DFT results

Formula & Symmetry & System & Method & Remark & Result & experimental value \\
\hline
Pt$_{4}$S$_{5}$SeTe$_{2}$ & - & sheet, in the unit cell of Sn$_{4}$S$_{5}$Te$_{2}$Se & GGA-PBE & - & average distance from each atom to its closest neighbor 2.482 Å; out-of-plane distance between the outermost atoms 2.866 Å; ⟨d⟩ from the Pt site to its 6 NNs 2.524 Å & - \\
tetragonal calcium platinum phosphide CaPt$_{2}$P$_{2}$ & I4/mmm & - & PET-OMat-S (machine-learned potential) & - & minimum optical phonon frequency ω$_{min}$ at the Γ point (imaginary modes negative) -61.24 cm^-1 & - \\
hexagonal gadolinium gallium boride Gd$_{5}$Ga$_{3}$B & P6$_{3}$/mcm & - & PBE+U & - & lattice parameter a 8.961 Å; cell parameter along the c axis 6.346 Å & - \\
ZrTiN2 & R-3m & - & r²SCAN & - & average DOS within approximately ±0.2 eV of the Fermi level 0.393 states/eV per atom; avg. Fermi velocity v$_{F}$ 6.746 10⁵ m/s; structural energy difference relative to the C2/m form -4.19 meV per atom & - \\
GeSnO2 & P4/nmm & - & LDA & - & formation energy from the elements -1.30 eV/atom & - \\
Al2YLuO6 & Pm & - & r²SCAN & doubtful & hole effective mass (harmonic mean over directions) 2.117 m0 & - \\
YZnNi4 & Cmmm & - & GGA-PBE & - & minimum optical phonon frequency ω$_{min}$ at the Γ point (imaginary modes negative) 107.0 cm^-1 & - \\
tetragonal mercury tin selenide Hg$_{4}$SnSe$_{5}$ & I4/mmm & - & PET-OMat-S (machine-learned potential) & - & C$_{44}$ 17.46 GPa; polycrystalline Poisson's ratio ν (Hill average) 0.339; polycrystalline longitudinal sound velocity 2.938 km/s; S-wave velocity of the polycrystalline material 1.449 km/s; elastic-constant Debye temperature T$_{D}$ 165.4 K & - \\
W2S3Se & - & sheet, +4% biaxial strain in its plane & GGA-PBEsol & doubtful & E$_{vac}$ − E$_{CBM}$ 4.57 eV & - \\
cubic NZr & - & - & GGA-PBE & - & atomic volume 12.0 Å3/atom & volume = 11.99 Å³/atom (diffraction) \\
cubic potassium silver lutetium chloride K$_{2}$AgLuCl$_{6}$ & Fm$\bar{3}$m & P = 2 GPa & HSE06+D3(BJ)-ATM & - & calculated direct band gap 5.560 eV & - \\
Na2PdC2 & P-3m1 & -1% biaxial strain in the (0001) plane & GGA-PBE & doubtful & hole effective mass (harmonic mean over directions) 0.809 m0 & - \\
trigonal Ga$_{3}$InSe$_{3}$Te & P3m1 & - & r²SCAN+rVV10 & - & hole effective mass (harmonic mean over directions) 0.243 m0; modulus of rigidity (Hill average) 17.74 GPa; VRH-averaged elastic modulus E 44.24 GPa; C$_{11}$ 86.60 GPa; C$_{12}$ 24.03 GPa & - \\
monoclinic SSe$_{3}$Sn$_{6}$Te$_{2}$ & Cm & in the unit cell of Ge$_{6}$SSe$_{3}$Te$_{2}$ & GGA-PBEsol & - & K$_{0}$ 101 GPa & - \\
monoclinic tantalum tungsten niobium phosphide TaWNbP$_{3}$ & Cm & - & PET-OMAD-S (machine-learned potential) & - & modulus of rigidity (Hill average) 114.0 GPa; VRH-averaged elastic modulus E 288.3 GPa; polycrystalline Poisson's ratio ν (Hill average) 0.265; polycrystalline longitudinal sound velocity 5.923 km/s; S-wave velocity of the polycrystalline material 3.352 km/s; elastic-constant Debye temperature T$_{D}$ 449.8 K & - \\
TaVWN3 & Amm2 & - & PET-OMAD-S (machine-learned potential) & - & K$_{0}$ 331 GPa & - \\
beta-N$_{4}$Si$_{3}$ & - & -0.8% equibiaxial strain in (10$\bar{1}$0) & GGA-PBEsol & - & static ε$_{r}$ 8.2 & unstrained N4Si3 (β, P63/m): static permittivity = 7.9 (ceramic, 298 K) \\
orthorhombic AlIn$_{2}$P$_{2}$Sb & Imm2 & - & GGA-PBE & - & hole effective mass (harmonic mean over directions) 0.112 m0 & - \\
monoclinic intermetallic MnFe$_{2}$Ni$_{3}$ & P2/m & -0.75% equibiaxial strain in (001) & MEAM (force field) & - & E$_{strained}$ − E$_{unstrained}$ 1.293 meV per atom; avg. in-plane stress (+ = tension) -2.427 GPa & - \\
tetragonal lutetium niobium oxide LuNbO$_{4}$ & P$\bar{4}$m2 & - & LAK & - & atomic volume 11.7 Å3/atom & - \\
cubic barium iron oxide BaFeO$_{3}$ & Pm$\bar{3}$m & sheared by +0.75% between the [001] and [110] axes & LDA & - & calculated bandgap energy 0.00 eV & - \\
Ag & I4/mmm & - & GGA-PBEsol & doubtful: the cell is unstable against strain in DFT & C$_{11}$ 109.3 GPa; C$_{12}$ 126.5 GPa; C$_{13}$ 113.5 GPa; C$_{33}$ 136.6 GPa; C$_{44}$ 69.14 GPa & - \\
Ga2Al2GeO8 & Cm & - & GGA-PBE & - & CBM effective mass 0.33 m0 & - \\
rhombohedral Cl$_{2}$INa & R$\bar{3}$m & - & GGA-PBEsol & - & atomic volume 29.3 Å3/atom & - \\
orthorhombic AlGa$_{2}$NP$_{2}$ & Imm2 & P = 10 GPa & SevenNet-0 (machine-learned potential) & - & minimum optical phonon frequency ω$_{min}$ at the Γ point (imaginary modes negative) 89.69 cm^-1 & - \\
hexagonal NbReS$_{2}$Se$_{2}$ & P$\bar{6}$m2 & -1% axial strain in the [1$\bar{1}$00] direction & r²SCAN+D3(BJ) & - & atomic volume 19.8 Å3/atom & - \\
trigonal hafnium platinum vanadium telluride HfPtVTe$_{6}$ & P3m1 & - & optB88-vdW & - & average DOS within approximately ±0.2 eV of the Fermi level 0.499 states/eV per atom; spin polarization near the Fermi level 52.33 %; largest local magnetic moment (spin contribution) 1.859 μB & - \\
rhombohedral indium scandium oxide In$_{3}$ScO$_{6}$ & R3 & - & revPBE & - & CBM effective mass 0.27 m0 & - \\
cubic intermetallic MoRu$_{2}$Al & Fm$\bar{3}$m & - & SevenNet-l3i5 (machine-learned potential) & - & K$_{0}$ 253 GPa & - \\
Ti2Ru4PtAl3 & R3m & +3% uniaxial strain along [0001] & PET-OMat-S (machine-learned potential) & - & atomic volume 14.3 Å3/atom & - \\
tetragonal cobalt nickel fluoride CoNi$_{2}$F$_{6}$ & P4$_{2}$/mnm & - & PBE+U & - & lattice parameter a 4.725 Å; cell parameter along the c axis 9.408 Å & - \\
tetragonal intermetallic Mo$_{9}$PtCoCu & P4mm & - & GGA-PBEsol & - & magnetic moment 0.04 μB per atom & - \\